Calculated properties

Formula	Space group	Case	Method	Remark	Calculated direct band gap [eV]	observed
Li<sub>2</sub>BeGeSe<sub>4</sub>	#82	-	LDA	-	2.068	-
CsScS2O8	P-3m1	-	HSE06	-	6.261	-
MgZn<sub>2</sub>O<sub>3</sub>	#139	-	MS-B86bl	doubtful: the cell isn't fully relaxed	2.701	MgZn2O3 (alloy, P63mc): band gap 3.99 eV (film, optical transmission)
Ba<sub>2</sub>InO<sub>3</sub>F	#129	(001)-plane biaxial strain: -2%	GW (G0W0 from HSE06)	-	5.335	-